{"formula": "CsH2I", "sg": "#59", "case": "(1 0 0) facet, 10.8 Å thick film", "xc": "PBEsol+D3(BJ)", "ionization energy [eV]": 5.4}
{"formula": "MnTiF6", "sg": "Fm-3m", "case": "(001) surface, 7.9 Å film", "xc": "PBEsol+SOC", "ionization energy [eV]": 6.8}
{"formula": "Ge6SiC", "sg": "#160", "case": "(11-20) facet, 7.6 Å thick film", "xc": "rev-vdW-DF2", "ionization energy [eV]": 4.4}
{"formula": "B3N2P", "sg": "#119", "case": "(1 0 0) facet, 5.5 Å thick film", "xc": "rev-vdW-DF2", "ionization energy [eV]": 4.7}
{"formula": "MgPSe3", "sg": "#148", "case": "2D form, thickness 1 layer", "xc": "HSE06+D3", "ionization energy [eV]": 6.6}
{"formula": "MgCd3SSe3", "sg": "Cm", "case": "(010) surface, 6.4 Å film", "xc": "r²SCAN", "ionization energy [eV]": 6.2}
{"formula": "Ba2In2O5", "sg": "#12", "case": "(0 0 1) facet, 11.9 Å thick film", "xc": "SCAN+rVV10", "ionization energy [eV]": 5.0}
{"formula": "Ca2MnBr6", "case": "neutral Mn-on-Ca antisite defect in a sheet, periodic cell with 27 atoms", "xc": "HSE12s", "ionization energy [eV]": 7.9}
{"formula": "CdZnS2", "sg": "#31", "case": "(1 1 0) facet, 13.7 Å thick film", "xc": "MS-B86bl", "ionization energy [eV]": 5.9}
{"formula": "SrCrMn2F8", "sg": "Cmmm", "case": "(100) surface, 10.5 Å film", "xc": "r²SCAN", "remark": "not the ground state", "ionization energy [eV]": 3.8}
{"formula": "HgSbP", "sg": "#156", "case": "(11-20) facet, 9.6 Å thick film", "xc": "optB86b-vdW", "ionization energy [eV]": 4.3}
{"formula": "Cs2TeCl4Br2", "sg": "#139", "case": "(1 0 0) facet, 7.5 Å thick film", "xc": "HSE06", "ionization energy [eV]": 6.8}
{"formula": "CsCaBr3", "sg": "#63", "case": "(1 0 0) facet, 4.3 Å thick film", "xc": "HSE06", "ionization energy [eV]": 7.7}
{"formula": "Li2ZrO3", "sg": "Cmmm", "case": "(010) surface, 9.5 Å film", "xc": "HSE12s", "ionization energy [eV]": 7.3}
{"formula": "SnS", "sg": "#87", "case": "(1 1 0) facet, 11.8 Å thick film", "xc": "PBEsol", "ionization energy [eV]": 5.3, "expt.": "SnS (Pnma): ionisation energy = 4.71 eV (single crystal, 300 K, XPS)"}
{"formula": "CsTl2NbTe4", "sg": "#121", "case": "(0 0 1) facet, 9.0 Å thick film", "xc": "HSE06", "ionization energy [eV]": 5.8}
{"formula": "full-Heusler CsK2Sb", "case": "(1 1 0) facet, 6.0 Å thick film", "xc": "LAK", "ionization energy [eV]": 2.2, "expt.": "CsK2Sb (Fm-3m): ionisation energy = 2.1 eV (film)"}
{"formula": "CoRhF6", "sg": "R-3", "case": "(11-20) surface, 12.4 Å film", "xc": "r2SCAN+rVV10", "ionization energy [eV]": 7.7}
{"formula": "SrV2O6", "sg": "#12", "case": "(0 1 0) facet, 3.6 Å thick film", "xc": "r²SCAN", "ionization energy [eV]": 7.2}
{"formula": "KCeSe4", "sg": "#125", "case": "(1 0 0) facet, 6.3 Å thick film", "xc": "EV93", "ionization energy [eV]": 3.7}
{"formula": "Cs2SrMnBr6", "sg": "P-3m1", "case": "(10-10) surface, 6.7 Å film", "xc": "HSE06", "ionization energy [eV]": 6.1}
{"formula": "Si2Te2I", "sg": "#2", "case": "2D form, thickness 1 layer", "xc": "r2SCAN+D3(BJ)", "ionization energy [eV]": 5.1}
{"formula": "Tl2ReCl2Br4", "sg": "#12", "case": "(1 1 0) facet, 5.7 Å thick film", "xc": "PBEsol", "remark": "not the ground state", "ionization energy [eV]": 5.5}
{"formula": "ScBiO4", "sg": "#13", "case": "(0 0 1) facet, 8.0 Å thick film", "xc": "HISS", "ionization energy [eV]": 8.6}
{"formula": "BaAl2Ti2O8", "sg": "#147", "case": "(10-11) facet, 4.1 Å thick film", "xc": "r2SCAN+D3(BJ)", "ionization energy [eV]": 6.7}
{"formula": "WMoSSe3", "sg": "#26", "case": "2D form, thickness 1 layer", "xc": "LDA", "remark": "doubtful", "ionization energy [eV]": 5.8}
{"formula": "Cd4ZnS3Se2", "sg": "#8", "case": "(0 1 0) facet, 6.2 Å thick film", "xc": "vdW-DF-cx", "ionization energy [eV]": 5.8}
{"formula": "CaZrO3", "sg": "#63", "case": "(0 1 0) facet, 20.7 Å thick film", "xc": "LDA", "ionization energy [eV]": 3.4}
{"formula": "ZrSnS4", "case": "neutral Zr-site vacancy in a sheet, periodic cell with 36 atoms", "xc": "r²SCAN", "remark": "doubtful", "ionization energy [eV]": 6.6}
{"formula": "CdGaNO", "sg": "#29", "case": "(1 0 0) facet, 11.6 Å thick film", "xc": "r²SCAN", "ionization energy [eV]": 5.5}
{"formula": "At2Br", "case": "2D form", "xc": "HSE06", "ionization energy [eV]": 6.7}
{"formula": "MgGeSb2", "sg": "#156", "case": "(11-20) facet, 8.9 Å thick film", "xc": "PBEsol", "ionization energy [eV]": 4.7}